When Cu3VSeS3 (R3m) (+1.5% biaxial strain in the (0001) plane) is calculated with PBE0, the calculated electronic band gap is 2.8 eV.
When RuO<sub>4</sub> (ruthenium oxide) (C2/c, #15) is calculated with r²SCAN+rVV10, the m<sub>e</sub>* is 2.36 m₀.
We ran MACE-MPA-0 (machine-learned potential) on cubic perovskite KNiF3 (Pm-3m) (-0.75% biaxial strain in the (001) plane) (remark: not the ground state; without LO-TO splitting) and found that its highest phonon wavenumber at q = 0 (without LO–TO splitting) is 419 cm⁻¹. In the lab, unstrained KNiF3 (cubic perovskite, Pm-3m) shows a highest zone-centre phonon of 446 cm⁻¹ (infrared-active stretching mode, infrared spectroscopy).
We ran PBEsol on WMo3Ag2Pt2 (Pmm2) and found that its V/N is 15 Å3/atom.
When CsMnI<sub>3</sub> (cesium manganese iodide) (P6<sub>3</sub>/mmc, #194) (+3% equibiaxial strain in (0001)) is calculated with HSE06, the calculated smallest valence-to-conduction band gap at the same k-point is 3.975 eV and the largest on-site spin moment is 4.521 μ_B. Experiment gives unstrained CsMnI3 (P63/mmc) an ordered moment of 3.7 μB (powder, for Mn, neutron diffraction).
We ran PBE on Rb<sub>2</sub>N<sub>2</sub>O<sub>3</sub>Se<sub>2</sub>S (Pm, #6) (-0.8% equibiaxial strain in (001)) (remark: doubtful) and found that its hole effective mass m<sub>h</sub>* harmonically averaged over directions is 2.976 m₀.
We ran PBE+D3(BJ) on W2SeTe3 (P3m1) and found that its calculated electronic band gap is 0.6 eV.
When CaCrO4 (I41/amd) (-1.5% biaxial strain in the (001) plane) is calculated with mBJ, the m<sub>e</sub>* is 2.20 m₀.
We ran HSE06 on a free-standing 2D crystal of NbOI<sub>2</sub> and found that its ionization potential (IP) is 5.9 eV.
We ran r2SCAN on ordered Sn<sub>0.125</sub>Si<sub>0.375</sub>Ge<sub>0.5</sub> (Pmm2, #25) (-3% equibiaxial strain in (001)) and found that its lattice constant a is 3.895 angstrom, its unit-cell parameter b is 7.804 angstrom, its lattice constant c is 5.803 angstrom, its theoretical density is 4.646 g/cm³, its average nearest-neighbor distance ⟨d<sub>NN</sub>⟩ is 2.396 angstrom and its minimum distance from Sn to its nearest neighbors is 2.561 angstrom.
We ran PBEsol on ordered PtSi<sub>0.5</sub>Ge<sub>1.5</sub> (Cm, #8) and found that its average distance from the Pt site to its 4 nearest neighbors is 2.421 angstrom.
When MnPtCu (P3m1) is calculated with PBEsol (remark: not the ground state), the density of states within about 0.2 eV of the Fermi energy is 0.828 states/eV per atom, the average v<sub>F</sub> is 3.828 10⁵ m/s, the spin polarization around the Fermi energy is -28.06 % and the largest on-site spin moment is 3.287 μ_B.